First-principles data

compound & space group & case & method & cell volume per atom [Å3/atom] & experiment \\
\hline
HfTi2Mo3N6 & P3m1 & - & r²SCAN & 10.2 & - \\
C2MoSi & P6_3mc, #186 & uniaxially strained by +2% along [0001] & PBEsol & 11.6 & - \\
PbIn2ZrO6 & R32 & - & r²SCAN & 13.6 & - \\
bulk Janus 3R-MoSSe & - & - & SevenNet-l3i5+D3(BJ) (machine-learned potential) & 18.3 & - \\
Ni3Sb2Sn2 & C2/m, #12 & uniaxially strained by -1.5% along [001] & MACE-MPA-0 (machine-learned potential) & 18.4 & - \\
C2NbV & P-6m2, #187 & -3% isotropic strain within the (0001) plane & r²SCAN & 9.7 & - \\
AlMo & Cmmm, #65 & - & PET-OMAD-S (machine-learned potential) & 14.9 & - \\
CHfNZr & Pm, #6 & uniaxially strained by +1% along [010] & PBEsol & 12.1 & - \\
BC2N & Pmm2, #25 & - & MACE-MPA-0 (machine-learned potential) & 6.0 & - \\
CoFe2Ni2 & R-3m, #166 & -0.75% isotropic strain within the (0001) plane & MEAM (force field) & 11.2 & - \\
NiSi4Ti3 & Pm, #6 & uniaxially strained by +1% along [010] & MACE-MPA-0 (machine-learned potential) & 14.0 & - \\
GaP & - & - & PBE+D4 & 20.2 & volume = 20.24 Å³/atom (diffraction) \\
In3GaSb2P2 & Cmm2 & - & PBEsol & 28.3 & - \\
CGeSi2 & P3m1, #156 & - & r2SCAN+D3(BJ) & 15.0 & - \\
ordered Zr0.5Ti0.5N & P4/mmm, #123 & - & PBE & 11.0 & - \\
N4O4Ta3V & Cm, #8 & uniaxially strained by -3% along [010] & r²SCAN & 12.8 & - \\
Al3Co & Pm-3m, #221 & - & PBEsol & 13.3 & - \\
NiVAlO4 & Imma & - & PBE+U & 10.4 & - \\
ordered CdSe0.875Te0.125 & C2/m, #12 & - & PBEsol & 22.8 & - \\
IrNiSiZn & F-43m, #216 & at 6 GPa & PBE & 12.6 & - \\
pyrite-type CdSe2 & Pa-3, #205 & - & PET-MAD-S 1.6 (machine-learned potential) & 24.8 & - \\
cubic CaO3Zr & - & at 3 GPa & PET-OMAD-S (machine-learned potential) & 13.5 & CaO3Zr (Pm-3m) at ambient pressure: volume = 12.99 Å³/atom (diffraction) \\
α-Hg2MoO4 & - & uniaxially strained by +2.4% along [001] & r2SCAN+rVV10 & 16.2 & - \\
Al2As3Ga & P3m1, #156 & -1% isotropic strain within the (11-20) plane & GFN1-xTB (tight binding) & 22.2 & - \\